We ran PBEsol on trigonal In1 N2 Sc1 in P3m1 (-2% uniaxial strain along [1-100]) and found that its lattice parameter a is 3.490 Å, its unit cell dimension c is 5.502 Å, its density is 5.300 g cm⁻³, its ⟨d_NN⟩ is 2.105 Å, its shortest N–neighbor distance in the first coordination shell is 2.092 Å and its longest N–X distance (X = first-shell neighbor) is 2.176 Å.
We ran PBEsol on trigonal C1 Ge5 Si6 in P3m1 (+1.5% biaxial strain in the (0001) plane) and found that its lattice parameter a is 3.863 Å, its unit cell dimension c is 18.60 Å, its density is 3.756 g cm⁻³, its ⟨d_NN⟩ is 2.293 Å, its shortest Si–neighbor distance in the first coordination shell is 1.897 Å and its longest Si–X distance (X = first-shell neighbor) is 2.403 Å.
We ran PBEsol on orthorhombic NiGe in Pnma and found that its lattice parameter a is 5.323 Å, its lattice parameter b is 3.437 Å, its unit cell dimension c is 5.737 Å, its density is 8.311 g cm⁻³, its ⟨d_NN⟩ is 2.324 Å and its shortest Ge–neighbor distance in the first coordination shell is 2.324 Å. Experiment gives it a = 5.381, b = 3.428, c = 5.811 Å (on the paper's own axes).
We ran PBE on Na8InHg3Pb4 in P-6m2 and found that its lattice parameter a is 5.253 Å, its unit cell dimension c is 20.39 Å, its density is 5.892 g cm⁻³, its ⟨d_NN⟩ is 3.207 Å, its shortest Hg–neighbor distance in the first coordination shell is 3.033 Å and its longest Hg–X distance (X = first-shell neighbor) is 3.692 Å.
When MoVSn2Se8 in P2/m (at 4 GPa) is calculated with rev-vdW-DF2, the lattice parameter a is 6.749 Å, the lattice parameter b is 3.493 Å, the unit cell dimension c is 10.97 Å, the density is 6.534 g cm⁻³, the ⟨d_NN⟩ is 2.537 Å and the shortest V–neighbor distance in the first coordination shell is 2.455 Å.
We ran PBE+D3(BJ) on orthorhombic Mo3 S8 Ta1 in Imm2 (+1% uniaxial strain along [010]) and found that its lattice parameter a is 3.190 Å, its lattice parameter b is 24.13 Å, its unit cell dimension c is 5.528 Å, its density is 5.661 g cm⁻³, its ⟨d_NN⟩ is 2.411 Å and its shortest Mo–neighbor distance in the first coordination shell is 2.407 Å.
We ran PBE on orthorhombic cadmium antimonide (CdSb) in Pbca (+1.5% biaxial strain in the (001) plane) and found that its lattice parameter a is 6.700 Å, its lattice parameter b is 8.540 Å, its unit cell dimension c is 8.614 Å, its density is 6.311 g cm⁻³, its ⟨d_NN⟩ is 2.866 Å and its shortest Sb–neighbor distance in the first coordination shell is 2.861 Å. In the lab, CdSb (Pbca) shows a = 6.471 Å (286 K, on the paper's own axes). In the lab, unstrained CdSb (Pbca) shows a density of 6.66 g/cm³.
We ran PBE on HfTiGeSi3 in C2 (+2.4% biaxial strain in the (001) plane) and found that its lattice parameter a is 5.109 Å, its lattice parameter b is 8.761 Å, its unit cell dimension c is 5.072 Å, its density is 6.493 g cm⁻³, its ⟨d_NN⟩ is 2.625 Å and its shortest Ge–neighbor distance in the first coordination shell is 2.618 Å.
We ran PBE+D3(BJ) on rhombohedral Ni2 S1 Te1 in R3m (-3.6% biaxial strain in the (0001) plane) and found that its lattice parameter a is 3.447 Å, its unit cell dimension c is 18.92 Å, its density is 7.088 g cm⁻³, its ⟨d_NN⟩ is 2.294 Å, its shortest Ni–neighbor distance in the first coordination shell is 2.140 Å and its longest Ni–X distance (X = first-shell neighbor) is 2.456 Å.
We ran PBEsol on CPb3 in Pm (-2.4% uniaxial strain along [100]) and found that its lattice parameter a is 7.769 Å, its lattice parameter b is 3.557 Å, its unit cell dimension c is 12.27 Å, its density is 9.323 g cm⁻³, its ⟨d_NN⟩ is 2.485 Å and its shortest C–neighbor distance in the first coordination shell is 1.286 Å.
When lautite (CuAsS) in Pnma is calculated with PBE, the lattice parameter a is 11.43 Å, the lattice parameter b is 3.830 Å, the unit cell dimension c is 5.471 Å, the density is 4.729 g cm⁻³ and the ⟨d_NN⟩ is 2.299 Å. Measurements on it find a = 11.347, b = 3.753, c = 5.453 Å (298 K, diffraction, on the paper's own axes). Measurements on CuAsS (lautite, Pna21) find a density of 4.818 g/cm³ (calculated from X-ray cell).
When hexagonal dinickel germanide (Ni2Ge) in P6_3/mmc (at 6 GPa) is calculated with PBEsol, the lattice parameter a is 3.941 Å, the unit cell dimension c is 4.957 Å, the density is 9.464 g cm⁻³ and the ⟨d_NN⟩ is 2.343 Å. Experimentally, Ni2Ge (NiAs type, P63/mmc) at ambient pressure has a = 3.95, c = 5.04 Å (composition may deviate from nominal).
When orthorhombic Nb2 O8 Ti1 V1 in Pmmm (+3% biaxial strain in the (001) plane) is calculated with PBEsol, the lattice parameter a is 3.041 Å, the lattice parameter b is 6.839 Å, the unit cell dimension c is 6.604 Å, the density is 4.989 g cm⁻³, the ⟨d_NN⟩ is 2.008 Å and the shortest Ti–neighbor distance in the first coordination shell is 2.004 Å.
When trigonal Co2 Mn1 in P-3m1 (at 2.5 GPa) is calculated with LDA, the lattice parameter a is 2.387 Å, the unit cell dimension c is 5.867 Å, the density is 9.909 g cm⁻³, the ⟨d_NN⟩ is 2.375 Å, the shortest Mn–neighbor distance in the first coordination shell is 2.375 Å and the longest Mn–X distance (X = first-shell neighbor) is 2.387 Å.
When orthorhombic Mg3 O4 Zn1 in Pmm2 is calculated with PBEsol, the lattice parameter a is 3.492 Å, the lattice parameter b is 4.231 Å, the unit cell dimension c is 6.025 Å, the density is 3.774 g cm⁻³, the ⟨d_NN⟩ is 2.007 Å and the shortest O–neighbor distance in the first coordination shell is 2.000 Å.
We ran PBEsol on monoclinic Mg2 S1 Te3 Zn2 in Cm and found that its lattice parameter a is 14.31 Å, its lattice parameter b is 4.254 Å, its unit cell dimension c is 7.417 Å, its density is 4.445 g cm⁻³, its ⟨d_NN⟩ is 2.527 Å and its β (conventional cell) is 100.6 °.
We ran PBE on tetragonal Ge1 Sn1 in I-4m2 (+1% biaxial strain in the (110) plane) and found that its lattice parameter a is 5.564 Å, its unit cell dimension c is 3.112 Å, its density is 6.597 g cm⁻³, its ⟨d_NN⟩ is 2.889 Å, its shortest Ge–neighbor distance in the first coordination shell is 2.889 Å and its longest Ge–X distance (X = first-shell neighbor) is 3.112 Å.
We ran PBEsol on cubic O6 Pb2 Ta1 Ti1 in Fm-3m (at 4 GPa) and found that its lattice parameter a is 7.921 Å, its density is 9.878 g cm⁻³ and its ⟨d_NN⟩ is 2.139 Å.
When ErS in Fm-3m is calculated with PBE (remark: not the ground state), the lattice parameter a is 5.569 Å, the density is 7.664 g cm⁻³ and the ⟨d_NN⟩ is 2.785 Å. In the lab, it shows a = 5.442 Å (diffraction) and a density of 8.38 g/cm³.
When Na2LiSbO4 in P-6m2 (-1% biaxial strain in the (0001) plane) is calculated with PBEsol, the lattice parameter a is 3.566 Å, the unit cell dimension c is 9.312 Å, the density is 3.865 g cm⁻³, the ⟨d_NN⟩ is 2.057 Å, the shortest Sb–neighbor distance in the first coordination shell is 1.870 Å and the longest Sb–X distance (X = first-shell neighbor) is 2.059 Å.
We ran PBEsol on monoclinic As3 P1 Ta2 in Cm (-2% uniaxial strain along [001]) and found that its lattice parameter a is 9.198 Å, its lattice parameter b is 3.345 Å, its unit cell dimension c is 7.543 Å, its density is 10.07 g cm⁻³, its ⟨d_NN⟩ is 2.551 Å and its shortest As–neighbor distance in the first coordination shell is 2.405 Å.
When a 2D sheet of Mo1 Re1 S3 Se1 (+0.75% uniaxial strain along a shortest lattice vector) is calculated with PBEsol, the lattice parameter a is 3.133 Å, the lattice parameter b is 5.526 Å, the ⟨d_NN⟩ is 2.399 Å, the thickness between the outermost atoms is 3.299 Å, the shortest Se–neighbor distance in the first coordination shell is 2.533 Å and the longest Se–X distance (X = first-shell neighbor) is 2.565 Å.
We ran PBE on rhombohedral Mg2 O6 Si1 Sn1 in R3 and found that its lattice parameter a is 5.086 Å, its unit cell dimension c is 13.78 Å, its density is 4.702 g cm⁻³, its ⟨d_NN⟩ is 1.898 Å, its shortest Mg–neighbor distance in the first coordination shell is 2.019 Å and its longest Mg–X distance (X = first-shell neighbor) is 2.251 Å.
When antifluorite Li2Te in Fm-3m (at 0.5 GPa) is calculated with r2SCAN, the lattice parameter a is 6.465 Å, the density is 3.478 g cm⁻³, the ⟨d_NN⟩ is 2.799 Å, the shortest Li–neighbor distance in the first coordination shell is 2.799 Å, the longest Li–X distance (X = first-shell neighbor) is 2.799 Å and the volume strain ε_V is -1.582 %. Measurements on Li2Te (antifluorite, Fm-3m) at ambient pressure find a = 6.517 Å. Measurements on Li2Te (fluorite, Fm-3m) at ambient pressure find a density of 3.39 g/cm³ (X-ray).